Simulation summary

Compound & Symmetry & Functional & Result & experiment \\
\hline
PbSnMo$_2$S$_6$ & No. 1 & HSE06 & calculated least direct gap 1.02 eV & - \\
SrBiO$_2$I & No. 63 & PBE & calculated least direct gap 3.22 eV & - \\
LiSnCl3 & R3c & HSEsol & calculated least direct gap 4.58 eV; density 3.15 g/cm³; energy above competing phases 10 meV/atom & - \\
MgHgSiS$_4$ & No. 82 & r²SCAN & calculated least direct gap 2.59 eV & - \\
Li$_5$Ca$_2$Zr$_3$N$_7$ & No. 160 & HSE06 & calculated least direct gap 2.46 eV & - \\
BaCu$_2$O$_2$ & No. 141 & r2SCANh & calculated least direct gap 2.34 eV; density 5.99 g/cm³; energy above competing phases -19 meV/atom & - \\
cubic BaGdNaO$_{6}$W & F$\bar{4}$3m, #216 & HSE06 & calculated least direct gap 3.89 eV & - \\
CsSbBr$_6$ & No. 15 & HSE06 & calculated least direct gap 2.06 eV & - \\
tetragonal perovskite RbCaF$_3$ & - & r2SCAN0 & calculated least direct gap 10.11 eV; density 3.50 g/cm³; energy above competing phases -9 meV/atom & RbCaF3 (Pm-3m): band gap 10.9 eV; RbCaF3 (cubic perovskite, Pm-3m): density 3.429 g/cm³ (298 K, X-ray density) \\
Hg$_2$S & No. 62 & HSE06 & calculated least direct gap 1.14 eV & - \\
HgF$_2$ & No. 129 & PBE & calculated least direct gap 1.33 eV & - \\
YAg2BiSe4 & R-3m & r2SCAN+rVV10 & calculated least direct gap 1.20 eV & - \\